First-principles data

Formula, Space group, Case, Method, Volume per atom [Å3/atom], measured
ZnSiO3, Imm2, started as Imm2, rigid-ion Morse (force field), 9.1, ZnSiO3 (C2/c): volume 11.05 Å³/atom (diffraction)
RbAlO2, Fd-3m, +0.8% biaxial strain in the (111) plane, DFT (PBEsol), 16.7, unstrained RbAlO2 (Fd-3m): volume 15.47 Å³/atom (diffraction)
SrHfO2, R3m, -, DFT (PBEsol), 18.2, -
Gd2PrCu2, R-3, -, PBE+U, 25.5, -
α-Si3N4, -, -, MACE-MPA-0 (machine-learned potential), 10.6, volume 10.49 Å³/atom (diffraction)
Pt4GeSn, P-6m2, -, rSCAN, 16.3, -
Fe2Si3, P-4c2, -0.75% uniaxial strain along [100], DFT (PBEsol), 11.6, -
Mn2Ir4HgGe, R-3m, -, PET-OMat-S (machine-learned potential), 15.0, -